Task: estimate the GAM result for Hf2 P4 Pd4 Ti1 (Pm, no. 6).
Answer: volume 15.6 Å³/atom

Q: What does r²SCAN give for Al2 N1 P1 (Pmn2<sub>1</sub>, no. 31)?
A: The volume is 14.6 Å³/atom.

Task: estimate the rVV10 result for Pb4 S13 Sb6 (P1, no. 1) (at p = 0.5 GPa).
Answer: volume 25.7 Å³/atom
In experiments on Pb4 S13 Sb6 (P1) at ambient pressure, the volume is 25.01 Å³/atom (diffraction).

Task: estimate the PBEsol result for Au4 Ba1 Sn4 Sr1 (P4mm, no. 99).
Answer: volume 25.0 Å³/atom

Task: estimate the r²SCAN result for C3 Si2 (C2/m, no. 12) (uniaxial strain ∥ [100]: -1%).
Answer: volume 9.9 Å³/atom

Q: What does PBEsol give for Ba1 Cu1 Mn1 Se3 (P2<sub>1</sub>/m, no. 11)?
A: The volume is 22.6 Å³/atom.

Q: What does LDA give for Co2PtPd (P4/mmm) (spins ferromagnetic)?
A: The volume is 12.5 Å³/atom.

Task: estimate the r²SCAN result for Hf5 Se3 Zr1 (R3, no. 146).
Answer: volume 21.1 Å³/atom